Simulation summary

* zinc-blende indium nitride: HSE calculated band gap 0.48 eV; vs measured: band gap = 0.61 eV (zincblende, direct)
* Mg4Si3GeN8 (P1, no. 1), +2.4% [010] uniaxial strain: mTASK calculated band gap 5.44 eV
* GeCl3 (R-3, no. 148), in the SiCl3 lattice: optB88-vdW calculated band gap 3.10 eV
* YAgSi (P-6m2, no. 187): GGA-PBEsol calculated band gap 0.00 eV
* RbMgBi (P4/nmm, no. 129): HSE calculated band gap 0.87 eV
* SnSiGe2 (Pmn21, no. 31): HSE calculated band gap 0.36 eV
* chromium sulfide bromide (Pmmn, no. 59): HSE calculated band gap 1.70 eV; vs measured: optical gap = 1.37 eV (20 K, exciton resonance from polarised reflectance)
* SrRuIrS6 (P312, no. 149): WC calculated band gap 0.00 eV
* Ga2AlPSb2 (I-4m2, no. 119), in the Ga2AlAsSb2 lattice: GGA-PBEsol calculated band gap 0.00 eV
* Ti2WMoS2Se6 (Pmm2): r²SCAN calculated band gap 0.00 eV
* AuGaS2 (I-42d, no. 122), in the AgGaS2 lattice: B1WC calculated band gap 0.88 eV
* krypton (Pm-3n, no. 223), at p = 6 GPa: LDA calculated band gap 6.63 eV; vs measured: Kr (solid, Fm-3m) at ambient pressure: band gap = 11.7 eV (from Wannier series limit, n=2 and 3 lines, optical exciton series)
* BaLaBS4 (C2/m, no. 12): GGA-PBEsol calculated band gap 1.87 eV
* MgTa2Se6 (Imm2, no. 44): r²SCAN calculated band gap 0.00 eV
* ScNbIn (I4mm, no. 107): HSE03 calculated band gap 0.00 eV
* In3GaAs4 (Pmm2): HISS calculated band gap 0.94 eV; vs measured: In3GaAs4 (alloy, F-43m): band gap = 0.57 eV (13 K, photoluminescence)
* K2ZrBr5I (I4mm, no. 107): evGW@r²SCAN calculated band gap 5.67 eV
* Ba2Sb2Se5 (P21/c, no. 14): GGA-PBEsol calculated band gap 0.93 eV
* CdHgBe2Te4 (P3m1): GW (G0W0 from HSE06) calculated band gap 1.62 eV
* CdGaSbTe (R3m, no. 160), in the HgGaSbTe lattice: HSE calculated band gap 0.59 eV
* Sr2Ag2PAs (P-6m2, no. 187), at p = 4 GPa: r²SCAN0 calculated band gap 1.64 eV
* ZrNb3CN3 (Amm2): HSE calculated band gap 0.00 eV
* KCdSbCl6 (P312, no. 149): SCAN calculated band gap 3.70 eV
* rock-salt zinc oxide (Fm-3m, no. 225): GLLB-SC calculated band gap 2.24 eV; vs measured: ZnO (hexagonal): band gap = 3.2 eV (300 K, direct)